DFT results

PBE gives Ge5C [P-62m] (+1% biaxial strain in the (0001) plane) a D(E) averaged from about 0.4 eV below to about 0.4 eV above EF of 0.087 states/eV per atom, a strain energy of 2.348 meV per atom and a half-trace of the in-plane stress tensor (compression negative) of 2.043 GPa.

Experimentally, MgO (Fm-3m) has a volume of 9.34 Å³/atom (diffraction). PBE gives wurtzite MgO [P63mc] a mean atomic volume of 12.1 Å3/atom.